Crystal & Space group & Case & measured & Functional & Remark & Result \\
\hline
AlIn₂N₃ & P3m1, no. 156 & - & - & PBE+D3(BJ) & doubtful: it includes the strain energy of another functional's geometry & enthalpy of formation -0.36 eV atom⁻¹ \\
GaIn₃P₄ & P-43m, no. 215 & - & In0.75Ga0.25P (P63mc): band gap 1.6 eV (nanostructure, 10 K, photoluminescence assigned to band-to-band emission) & WC & - & theoretical energy gap 0.76 eV \\
corundum-type Mg₄O₉Ta₂ & P-3c1, no. 165 & +2.4% biaxial (11-20) strain at constant perpendicular cell length & - & HSE06@PBE & - & theoretical minimum direct energy gap 6.143 eV \\
O₅SnW & Pm, no. 6 & - & - & DFT-PBE & without LO-TO splitting & highest Γ-point phonon frequency 844 1/cm \\